First-principles data

Formula, Symmetry, System, experimental value, Method, Remark, Result
YLuSi2O7, C2, on the lattice of LuInSi2O7, -, PBE, doubtful, hole effective mass m_h* harmonically averaged over directions 2.859 m_0
rhombohedral Zr3O, R-3c, +0.5% uniaxial strain along [0001], -, PBE, -, mean lateral strain ε_lat -0.146 %
monoclinic WMoS2Se2, Cm, -, "WMoS2Se2 (alloy, P63/mmc): optical gap = 1.74 eV (nanostructure, UV-Vis absorbance)", PBE0@PBE, -, computed VBM–CBM gap 1.85 eV
RbCd4P3, R-3m, -, -, PBEsol, -, E_form -0.18 eV/atom